According to rev-vdW-DF2, ordered GeS0.5Se0.25Te0.25 in Pmm2 has an atomic volume of 23.0 Å3/atom.
At the PET-OMat-S (machine-learned potential) level, ordered Hf0.5Zr0.5O2 in P21/m ((010)-plane biaxial strain: -1.2%) shows an atomic volume of 11.2 Å3/atom.
At the SevenNet-l3i5 (machine-learned potential) level, Ni3As in P63/mmc shows an atomic volume of 11.6 Å3/atom.
According to SevenNet-0 (machine-learned potential), Ba2Zn3As2O2 in I4/mmm has an atomic volume of 20.1 Å3/atom.
According to DFT-LDA, Sr2ZrNbO6 in P4/mmm (under an applied pressure of 2 GPa) has an atomic volume of 13.1 Å3/atom.
At the MACE-MPA-0 (machine-learned potential) level, ordered Ge0.5Si0.5O2 in I-4 shows an atomic volume of 16.3 Å3/atom.
At the PET-OMat-S (machine-learned potential) level, Mg2TlAlCl8 in Cmmm (remark: doubtful: it relaxed to a cell whose proportions differ from the given one's by over 8%) shows an atomic volume of 29.3 Å3/atom.
At the PET-OMat-S (machine-learned potential) level, tetragonal perovskite SrHfO3 shows an atomic volume of 13.9 Å3/atom.
As measured, unstrained Ni3S4 (Fd-3m) has a volume of 15.10 Å³/atom (diffraction). At the DFT (r2SCAN) level, Ni3S4 in Fd-3m (-1.5% uniaxial strain along [111]) shows an atomic volume of 14.7 Å3/atom.
At the MACE-MPA-0 (machine-learned potential) level, HfWO4 in P21/c (-1% uniaxial strain along [010]) shows an atomic volume of 12.6 Å3/atom.
According to PET-OMat-S (machine-learned potential), VMoNbO6 in Cm has an atomic volume of 12.5 Å3/atom.
Experiment gives BaZrO3 (Pm-3m) a volume of 14.73 Å³/atom (diffraction). According to SevenNet-0 (machine-learned potential), cubic BaZrO3 (initial symmetry R3m) has an atomic volume of 15.4 Å3/atom.
Experiment gives AuGa (Pnma) a volume of 17.14 Å³/atom (diffraction). At the DFT (PBEsol) level, AuGa in Cmmm (remark: doubtful: it relaxed to a cell whose proportions differ from the given one's by over 8%) shows an atomic volume of 17.5 Å3/atom.
According to rev-vdW-DF2, Ge2BiSbS5 in R3m (+0.8% uniaxial deformation along [0001]) has an atomic volume of 23.6 Å3/atom.
In the lab, LaHg2 (P6/mmm) shows a volume of 25.83 Å³/atom (diffraction). According to LAK, LaHg2 in P6/mmm has an atomic volume of 29.1 Å3/atom.
According to PET-OMAD-S (machine-learned potential), ordered Ge0.75Sn0.25 in P-4m2 has an atomic volume of 25.6 Å3/atom.
At the DFT (PBEsol) level, ordered Mg0.25Zn0.75O in P1 (Cm configuration, 42% heteroatomic pairs) shows an atomic volume of 11.9 Å3/atom.
At the DFT (PBE) level, ordered CuCl0.5Br0.5 in P3m1 ((0001)-plane biaxial strain: +1.6%) shows an atomic volume of 22.3 Å3/atom.
Experimentally, unstrained FeO (Fm-3m) has a volume of 10.12 Å³/atom (298 K, diffraction). At the DFT (PBEsol) level, rocksalt FeO (+3% uniaxial deformation along [111]) shows an atomic volume of 9.6 Å3/atom.
At the PET-OMat-S (machine-learned potential) level, CoNiAl2 in P2/m shows an atomic volume of 11.8 Å3/atom.
At the MACE-MPA-0 (machine-learned potential) level, hexagonal Co2Ge in P63/mmc shows an atomic volume of 11.7 Å3/atom.
According to GFN1-xTB (tight binding), ordered WTiS0.5Se3.5 in Pm has an atomic volume of 18.5 Å3/atom.
At the PET-MAD-S 1.6 (machine-learned potential) level, CdPbAs2 in P-4m2 (under an applied pressure of 4 GPa) shows an atomic volume of 27.9 Å3/atom.
At the DFT-LDA level, PdMoTe4 in P-3m1 (at 1 GPa) shows an atomic volume of 24.1 Å3/atom.
At the PET-OMAD-S (machine-learned potential) level, AgInBi2 in Immm ((001)-plane biaxial strain: -1%) shows an atomic volume of 26.8 Å3/atom.
At the SevenNet-0 (machine-learned potential) level, Sc2TiAlO6 in Fm-3m shows an atomic volume of 10.5 Å3/atom.
At the MACE-MPA-0 (machine-learned potential) level, Ba2TiNbO6 in Fm-3m shows an atomic volume of 13.8 Å3/atom.
At the PET-OMat-S (machine-learned potential) level, Bi2ScAlO6 in P4/mmm (under an applied pressure of 8 GPa) shows an atomic volume of 11.7 Å3/atom.
At the PBE+U level, Ba3RhCrO6 in R-3c shows an atomic volume of 15.3 Å3/atom.
When unstrained ZrOS (P213) is measured, the volume is 15.40 Å³/atom (diffraction). At the PET-OMAD-S (machine-learned potential) level, cubic ZrOS ((001)-plane biaxial strain: +0.75%) shows an atomic volume of 15.3 Å3/atom.
According to DFT (PBEsol), TiTaNbRu3 in Pmm2 ((001)-plane biaxial strain: -2.25%) has an atomic volume of 14.8 Å3/atom.
Experimentally, NiZr (Cmcm) has a volume of 16.65 Å³/atom (diffraction). According to SevenNet-0 (machine-learned potential), B2 NiZr has an atomic volume of 16.6 Å3/atom.